Calculated properties

* orthorhombic zirconium digermanide (ZrGe$_{2}$) (space group Cmcm, no. 63): r²SCAN (remark: without LO-TO splitting) highest zone-center phonon frequency 250 cm-1
* RuO2 (space group P42/mnm), -1.5% biaxial strain in the (110) plane: r²SCAN strain normal to the (110) plane 0.769 %
* orthorhombic Sc$_{2}$Ni$_{4}$BCSi$_{2}$ (space group Amm2, no. 38): AM05 volume 11.4 Å³/atom
* tetragonal ZrNbSb (space group I4/mmm, no. 139), -2% (100) biaxial strain: LDA calculated band gap 0.00 eV
* tetragonal Y$_{2}$LuCrO (space group P4/mmm, no. 123), pressure: 15 GPa: HSE06 calculated band gap 0.00 eV
* K2HgBr3Cl (space group Cm): PBEsol formation energy -1.34 eV/atom
* trigonal Ga$_{2}$AlAs$_{3}$ (space group P3m1, no. 156), +3.6% (0001) biaxial strain: HSE06 calculated smallest direct gap 0.851 eV, energy relative to the unstrained cell 29.93 meV/atom, mean in-plane stress, positive in tension 5.442 GPa
* Ca3GeO (space group Imma): r2SCAN+D3(BJ) calculated smallest direct gap 0.352 eV; vs lab value: optical gap 0.8 eV (from a Tauc plot for a direct gap, at room temperature, by diffuse reflectance, on a pressed powder)
* tetragonal MnGaSn (space group I4mm, no. 107), +0.5% (001) biaxial strain: r²SCAN calculated band gap 0.00 eV
* tetragonal Hf$_{2}$GaBi$_{3}$ (space group P-4m2, no. 115), under biaxial strain of -4.5% in the (001) plane, other dimensions fixed: PBEsol (remark: without LO-TO splitting) highest zone-center phonon frequency 219 cm-1
* tetragonal LaCoNiP$_{2}$ (space group I-4m2, no. 119): HSE12 (remark: doubtful: it relaxed to a cell whose proportions differ from the given one's by over 8%) calculated band gap 0.00 eV
* orthorhombic In$_{2}$GaBSbP$_{3}$ (space group Pmm2, no. 25): optB88-vdW (remark: doubtful: it includes the strain energy of another functional's geometry) formation energy -0.05 eV/atom
* tetragonal Hf$_{2}$ZrGeO$_{8}$ (space group I-4, no. 82): PBEsol volume 10.8 Å³/atom
* orthorhombic ZrSi$_{2}$C$_{3}$ (space group Imm2, no. 44), under uniaxial strain of +3% in the [010] direction: PBEsol energy relative to the unstrained cell 5.939 meV/atom, uniaxial stress, positive in tension 5.220 GPa
* orthorhombic BaSrCu$_{4}$ (space group Immm, no. 71): HSE06 density of states within about 0.2 eV of the Fermi level 0.330 states/eV per atom
* CaF2-type cobalt disilicide, under +6.75% shear between [110] and [001]: AM05 density of states within about 0.2 eV of the Fermi level 0.354 states/eV per atom, mean Fermi velocity 7.095 10⁵ m/s